First-principles data

In2B4As3Sb3 (space group P3m1) | PBEsol | compression modulus 81 GPa
orthorhombic Al3P2As (space group Imm2), (001) biaxial strain, ε∥ = +1.6%, ε⊥ = 0 | PBEsol | theoretical energy band gap 1.4 eV
monoclinic MgCd2HgS4 (space group Pm) | r2SCAN | E_form -0.9 eV per atom
rhombohedral Cd3Al2Te6 (space group R3) | PBEsol | C13 18.96 GPa | C33 66.21 GPa | C44 12.85 GPa | Poisson's ratio (Voigt–Reuss–Hill average) 0.299 | longitudinal sound velocity vl (polycrystalline) 2.944 km s⁻¹ | transverse acoustic velocity vT in polycrystalline form 1.575 km s⁻¹
tetragonal Au2NiGa (space group P4/mmm) | PET-OMat-S (machine-learned potential) | atomic volume 15 Å3/atom
tetragonal Hf4RhCd (space group P4/mmm) | HSE06 | atomic volume 20 Å3/atom
chalcopyrite CuAlS2 (space group I-42d), +3% uniaxial strain along [001], other dimensions held | r2SCAN | static k value 8 [experiment: unstrained CuAlS2 (I-42d): static permittivity 7]
orthorhombic Nb3WSn2 (space group Amm2) | PBEsol | atomic volume 18 Å3/atom
monoclinic Sn7Se2Te5 (space group C2/m), +1.5% shear deformation between [100] and [010] | PBEsol (remark: without LO-TO splitting) | highest-frequency Γ mode without LO–TO splitting 132 cm-1
tetragonal ZrRh2Ag (space group P4/mmm) | HSE06 | C13 159.0 GPa | C33 281.2 GPa | C44 109.9 GPa | Poisson's ratio (Voigt–Reuss–Hill average) 0.301 | longitudinal sound velocity vl (polycrystalline) 5.363 km s⁻¹ | transverse acoustic velocity vT in polycrystalline form 2.860 km s⁻¹
tetragonal CdZnS2 (space group P-4m2), uniaxial [001] strain of -0.8% | PBEsol | strain energy per atom 0.206 meV/atom | uniaxial stress σ (positive in tension) -0.330 GPa
tetragonal BaLa2Ga3 (space group P4/mmm) | r2SCAN | atomic volume 29 Å3/atom
rhombohedral Nb3Co4Zn (space group R-3m), in the Cr3Co4Zn lattice | GAM | density of states within about 0.2 eV of the Fermi energy 0.990 states/eV per atom
tetragonal MoZrCrRu (space group P4mm) | HSE06 | theoretical energy band gap 0.0 eV
hexagonal YHBrI (space group P63mc), under 3 GPa pressure | HSE06+D3 | theoretical energy band gap 3.9 eV
monoclinic Hg3Se2S (space group Cm) | r2SCAN | frequency of the highest optical mode at Γ in the computed cell 253.5 cm-1
Lu2O2Te (space group P-3m1), +1% biaxial strain in the (10-10) plane | DD-RSH-CAM+SOC | theoretical energy band gap 0.9 eV
orthorhombic NbPt2 (space group Immm) | r²SCAN+SOC | atomic volume 16 Å3/atom [experiment: volume 15.60 Å³/atom (diffraction)]
rhombohedral CdIn4P4Se (space group R3m), +2.4% shear deformation between [1-100] and [11-20] | SevenNet-0 (machine-learned potential) | lowest ω_opt(Γ) (< 0 if imaginary) 28.69 cm-1
tetragonal Pt5SnSb (space group P4/mmm) | r2SCAN | density of states within about 0.2 eV of the Fermi energy 0.401 states/eV per atom
LuInW2O8 (space group P-3m1) | PET-MAD-S 1.6 (machine-learned potential) | C44 9.97 GPa | Poisson's ratio (Voigt–Reuss–Hill average) 0.310 | longitudinal sound velocity vl (polycrystalline) 2.959 km s⁻¹ | transverse acoustic velocity vT in polycrystalline form 1.552 km s⁻¹ | elastic Debye temperature θD 194.2 K
tetragonal YNi2GeAs (space group I4mm) | r2SCAN | E_form -0.8 eV per atom
tetragonal In4Ga3AlSb8 (space group P-4m2) | HSE06 | theoretical energy band gap 0.5 eV
cubic Co4Ti3Ni (space group Im-3m) | PBEsol | lowest ω_opt(Γ) (< 0 if imaginary) -80.33 cm-1
orthorhombic La2Al3Sn (space group Pmm2) | PBEsol | density of states within about 0.2 eV of the Fermi energy 0.423 states/eV per atom | intraband plasma frequency ωp (isotropic average) 3.187 eV | orientationally averaged ρλ figure of merit 23.64 10⁻¹⁶ Ω m²
tetragonal Au4ZrS4 (space group I-42m) | HSE12s | conduction-band effective mass 0.21 m_0
tetragonal ZrNi2As2 (space group I4/mmm) | HSE06 (remark: without LO-TO splitting) | highest-frequency Γ mode without LO–TO splitting 281 cm-1
Al5As2P3 (space group R3m), +1.5% biaxial strain in the (0001) plane | LDA | strain energy per atom 5.159 meV/atom | average in-plane stress (tensile positive) 2.598 GPa
hexagonal SrLiAs (space group P-6m2) | PBEsol | hole effective mass (harmonic mean over directions) 0.505 m_0 | isotropic shear modulus μ (Hill approximation) 28.96 GPa | Hill Young's modulus EH 70.28 GPa | C11 95.17 GPa | C12 23.75 GPa
AuPbBi (space group F-43m), on the lattice of AuSnBi | PBEsol+SOC | density of states within about 0.2 eV of the Fermi energy 0.371 states/eV per atom | average electron speed at the Fermi level 6.756 10⁵ m/s
Mo2RuIr5Al4 (space group I4/mmm) | PBEsol | density of states within about 0.4 eV of the Fermi energy 0.320 states/eV per atom
monoclinic K3MgCuBiO6 (space group C2) | r²SCAN+rVV10 | net magnetic moment μ 0.1 μ_B/atom